DFT results

* ordered Ge0.25Si0.75 (P3m1), -1% biaxial strain in the (0001) plane: Tersoff (force field) mean atomic volume 20.3 Å^3/atom
* ordered Ga0.5Al0.5N (P3m1), +3% biaxial strain in the (0001) plane: DFT (PBEsol) mean atomic volume 11.4 Å^3/atom
* LaYCu2O4 (P2/m): DFT (LDA) mean atomic volume 16.0 Å^3/atom
* VMoN2 (Pmm2): DFT (PBEsol) mean atomic volume 9.1 Å^3/atom
* TiSiC2 (P-4m2), -3% biaxial strain in the (110) plane: DFT (LDA) mean atomic volume 11.1 Å^3/atom
* MgCdS2 (P-4m2), +3% biaxial strain in the (001) plane: PBEsol+D3 mean atomic volume 23.1 Å^3/atom
* rock-salt NaBr (Fm-3m), -2% uniaxial strain along [001]: DFT (r2SCAN) mean atomic volume 25.7 Å^3/atom [observed: unstrained NaBr (Fm-3m): volume 26.65 Å³/atom (305 K, diffraction)]
* SrPd2Si2 (I4/mmm): rSCAN mean atomic volume 18.5 Å^3/atom
* WMo3 (P4/mmm): EAM (force field) mean atomic volume 15.8 Å^3/atom
* CdPbS2 (P-4m2): PET-OMAD-S (machine-learned potential) mean atomic volume 29.5 Å^3/atom
* wurtzite InN (P63mc), -1.6% biaxial strain in the (0001) plane: DFT (PBE) mean atomic volume 16.0 Å^3/atom [observed: unstrained InN (P63mc): volume 15.39 Å³/atom (diffraction)]
* Cu2AgSn (P-6m2): DFT (r2SCAN) mean atomic volume 17.7 Å^3/atom
* Mg4TlAg3 (Im-3m): PET-OMAD-S (machine-learned potential) mean atomic volume 18.9 Å^3/atom
* vanadium arsenide (VAs) (P6_3/mmc): DFT (PBEsol) mean atomic volume 14.7 Å^3/atom
* TiNiGe half-Heusler, at 12 GPa: AM05 mean atomic volume 13.6 Å^3/atom
* rock-salt TiC (Fm-3m): DFT (LDA) mean atomic volume 9.7 Å^3/atom [observed: volume 10.13 Å³/atom (diffraction)]
* AlB2-type vanadium diboride: DFT (PBEsol) mean atomic volume 7.7 Å^3/atom [observed: volume 7.93 Å³/atom (295 K, diffraction)]
* rocksalt scandium monosulfide (Fm-3m), +0.75% uniaxial strain along [110]: DFT (PBEsol) mean atomic volume 17.1 Å^3/atom [observed: unstrained ScS (Fm-3m): volume 17.23 Å³/atom (diffraction)]
* rocksalt lead(II) telluride: DFT (PBEsol) mean atomic volume 33.4 Å^3/atom [observed: volume 33.60 Å³/atom (diffraction)]
* TlSe-type thallium indium disulfide (I4/mcm): DFT (LDA) mean atomic volume 24.0 Å^3/atom [observed: TlInS2 (P63/mmc): volume 23.63 Å³/atom (diffraction)]
* hcp Y (P63/mmc): MACE-MPA-0 (machine-learned potential) mean atomic volume 32.4 Å^3/atom [observed: volume 33.18 Å³/atom (diffraction)]
* rock-salt PbSe (Fm-3m), at 4 GPa: PET-OMAD-S (machine-learned potential) mean atomic volume 26.5 Å^3/atom [observed: PbSe (Fm-3m) at ambient pressure: volume 28.71 Å³/atom (diffraction)]
* AlB2-type yttrium diboride: DFT (PBEsol) mean atomic volume 11.8 Å^3/atom [observed: volume 12.12 Å³/atom (diffraction)]
* HfNb2N3 (I4/mmm): DFT (PBEsol) mean atomic volume 10.8 Å^3/atom
* cubic perovskite CsCaCl3 (Pm-3m): DFT (r2SCAN) mean atomic volume 31.7 Å^3/atom
* InAl2P2As (I-4m2), +1.5% biaxial strain in the (001) plane: PET-OMAD-S (machine-learned potential) mean atomic volume 23.1 Å^3/atom
* LaPt5 (P6/mmm): revPBE mean atomic volume 19.3 Å^3/atom [observed: volume 18.42 Å³/atom (diffraction)]
* nitratine (NaNO3) (R-3c): DFT (PBEsol) mean atomic volume 12.4 Å^3/atom [observed: volume 12.50 Å³/atom (diffraction)]
* TaW3 (Cmmm): DFT (PBE) mean atomic volume 16.6 Å^3/atom
* CaIn2 (P6_3/mmc): r2SCAN+SOC mean atomic volume 27.0 Å^3/atom
* Sr2CaN2 (I4/mmm): DFT (r2SCAN) mean atomic volume 22.4 Å^3/atom
* alpha-beryllium sulphate: DFT (PBEsol) mean atomic volume 11.9 Å^3/atom [observed: volume 11.59 Å³/atom (diffraction)]